La5Si2Sb2 (space group Cmce, no. 64) by r2SCAN+rVV10 -> mean atomic volume 30.2 Å^3/atom
silver sodium nitrite (space group Fdd2, no. 43) by r2SCAN meta-GGA -> mean atomic volume 13.7 Å^3/atom [experimental value: volume = 14.39 Å³/atom (diffraction)]
Fe3Co (space group C2/m, no. 12) by r2SCAN meta-GGA -> mean atomic volume 11.5 Å^3/atom
W2AlB2 (space group P4/mbm) by r2SCAN meta-GGA -> mean atomic volume 10.8 Å^3/atom
CaZn3V4O12 (space group P-1, no. 2) by r2SCAN+U -> mean atomic volume 9.9 Å^3/atom
Rb2NaUCl8 (space group P2/m, no. 10) by r2SCAN+U -> mean atomic volume 37.0 Å^3/atom
C14H24Br3CoN4 (space group P-1, no. 2) by r2SCAN+rVV10 -> mean atomic volume 9.4 Å^3/atom [experimental value: volume = 9.76 Å³/atom (100 K, diffraction)]
Ca2Fe2Co3C4 (space group Fmmm) by r2SCAN meta-GGA -> mean atomic volume 10.6 Å^3/atom
GdRh3Si2 (space group P6/mmm) by r2SCAN meta-GGA -> mean atomic volume 16.0 Å^3/atom
CrZrO4 (space group P2/c, no. 13) by r2SCAN+U -> mean atomic volume 10.2 Å^3/atom
RbNa2LaCl6 (space group R3, no. 146) by r2SCAN+rVV10 -> mean atomic volume 29.1 Å^3/atom
La2Pd2GeAs (space group P-6m2, no. 187) by r2SCAN meta-GGA -> mean atomic volume 22.8 Å^3/atom
LaMnNi4 (space group Cmmm) by r2SCAN meta-GGA -> mean atomic volume 14.8 Å^3/atom
TaVCr (space group Imma, no. 74) by r2SCAN meta-GGA -> mean atomic volume 14.3 Å^3/atom
Y3ScCu2 (space group Pmc21, no. 26) by r2SCAN meta-GGA -> mean atomic volume 24.3 Å^3/atom
Co2Ni4Rh3 (space group P-1, no. 2) by r2SCAN meta-GGA -> mean atomic volume 11.9 Å^3/atom
C8H13NO3 (space group P-1, no. 2) by r2SCAN+rVV10 -> mean atomic volume 8.0 Å^3/atom
Ti6ZnBi (space group P-6m2) by r2SCAN meta-GGA -> mean atomic volume 17.6 Å^3/atom
SrAg2ZnSn (space group Imm2, no. 44) by r2SCAN meta-GGA -> mean atomic volume 23.4 Å^3/atom
Rh4Ir (space group I4/m, no. 87) by r2SCAN meta-GGA -> mean atomic volume 13.8 Å^3/atom
V2Mn2Ga (space group I4mm) by r2SCAN meta-GGA -> mean atomic volume 14.1 Å^3/atom
Hf6AuGa (space group Pm-3) by r2SCAN meta-GGA -> mean atomic volume 20.1 Å^3/atom
RbZnRuCl6 (space group P312) by r2SCAN+rVV10 -> mean atomic volume 27.3 Å^3/atom
Ca2AuGe2 (space group C2/m) by r2SCAN meta-GGA -> mean atomic volume 22.6 Å^3/atom